We ran HSE06 on SrCaSn₂O₆ (I4̄2m) and found that its calculated band gap is 3.32 eV. We ran PBE+D3(BJ) on I-aurous bromide (I4₁/amd) and found that its calculated band gap is 1.73 eV. We ran SevenNet-l3i5 (machine-learned potential) on CdZrCSe (P3m1) (-2% strain applied along the [0001] axis) and found that its volume is 23.6 Å³ per atom. We ran GGA-PBE on a sheet of TiSnSe4 (+3.2% biaxial strain in its plane) and found that its work function is 5.90 eV. Experiment gives unstrained Si3N4 (β, P63/m) a static permittivity of 9.12 (at 10 GHz). We ran GGA-PBEsol on β-trisilicon tetranitride ((0001)-plane biaxial strain: +1.2%) and found that its static dielectric constant is 8.2. When PbRu₃O₈ (C2/m) (-3% axial strain along [001] at fixed cross-section) is calculated with r²SCAN, the density of states within about 0.4 eV of the Fermi level is 0.522 states/eV per atom. We ran SevenNet-0 (machine-learned potential) on MnFePt (P3m1) and found that its shear modulus (Hill average) is 86.03 GPa, its Young's modulus (Hill average) is 231.6 GPa, its elastic constant C11 is 536.1 GPa, its elastic constant C12 is 351.0 GPa, its elastic constant C13 is 48.78 GPa and its elastic constant C33 is 410.7 GPa. We ran GFN1-xTB (tight binding) on ZrS2 (P21/c) (+1.6% biaxial strain in the (010) plane, other dimensions held) (remark: doubtful) and found that its mean electron effective mass is 3.74 electron masses. When monoclinic barium bismuth oxide (C2/m) is calculated with PBE+D3(BJ), the density of states within about 0.2 eV of the Fermi level is 0.041 states/eV per atom. As measured, Li2AgSb (F-43m) has a volume of 17.83 Å³/atom (diffraction). When Li₂AgSb (Cmcm) is calculated with GGA-PBE, the volume is 20.7 Å³ per atom. When Ru₂AlO₄ (Fd3̄m) (constrained to the Fe₂AlO₄ lattice) is calculated with GGA-PBEsol, the largest spin moment on one atom is 0.381 μB. When PbSrTi₂O₆ (Pmm2) is calculated with GGA-PBE (remark: doubtful), the mean electron effective mass is 0.95 electron masses.